Cu6PbO5 (I4mm); MACE-MPA-0 (machine-learned potential) (remark: without LO-TO splitting); top optical phonon 442 cm⁻¹
NbZr₃Si₄ (Pmmm); PET-OMat-S (machine-learned potential) (remark: without LO-TO splitting); top optical phonon 365 cm⁻¹
Cu₂InGaO₄ (C2/m), P = 5 GPa; r2SCAN meta-GGA (remark: without LO-TO splitting); top optical phonon 724 cm⁻¹
InAu₂Sb₃ (Imm2); PET-MAD-S 1.6 (machine-learned potential) (remark: without LO-TO splitting); top optical phonon 172 cm⁻¹
ordered In₀.₅Ga₀.₅N (P3m1), under uniaxial strain of +0.75% in the [11̄00] direction; DFT (PBEsol) (remark: without LO-TO splitting); top optical phonon 643 cm⁻¹
TaS₂ (P6₃/mmc), fixed TaSe₂ cell; vdW-DF-C09 (remark: without LO-TO splitting); top optical phonon 378 cm⁻¹ [experiment: unstrained TaS2 (2H, P63/mmc): highest zone-centre phonon 400 cm⁻¹ (Raman spectroscopy)]
InAlPAs (Pmm2), under uniaxial strain of -0.5% in the [001] direction; DFT (PBEsol) (remark: without LO-TO splitting); top optical phonon 400 cm⁻¹
Zn2AsBr (R3m), +1.5% uniaxial strain along [11-20]; DFT-LDA (remark: without LO-TO splitting); top optical phonon 277 cm⁻¹
ordered InP₀.₅Sb₀.₅ (P4̄m2), fixed In₂PAs cell; DFT (PBE) (remark: without LO-TO splitting); top optical phonon 309 cm⁻¹
SnIn₂S₂Te₂ (I4̄m2); PET-MAD-S 1.6 (machine-learned potential) (remark: without LO-TO splitting); top optical phonon 270 cm⁻¹
Sn₂CSi₅ (P4̄2m); DFT (PBEsol) (remark: without LO-TO splitting); top optical phonon 559 cm⁻¹
ordered Sc₀.₅In₀.₅N (C2/m); MACE-MPA-0 (machine-learned potential) (remark: without LO-TO splitting); top optical phonon 555 cm⁻¹
PdNiCu4Ga4 (P4mm); SevenNet-0 (machine-learned potential) (remark: doubtful: it relaxed to a cell whose proportions differ from the given one's by over 8%; without LO-TO splitting); top optical phonon 236 cm⁻¹
Fe₂CoPd₂Ni (Amm2); PET-OMat-S (machine-learned potential) (remark: without LO-TO splitting); top optical phonon 242 cm⁻¹
LiCuBi (F4̄3m); vdW-DF-cx (remark: without LO-TO splitting); top optical phonon 291 cm⁻¹
Mo4S5Se3 (P3m1), +1% biaxial strain in the (0001) plane; r²SCAN+D3(BJ) (remark: without LO-TO splitting); top optical phonon 461 cm⁻¹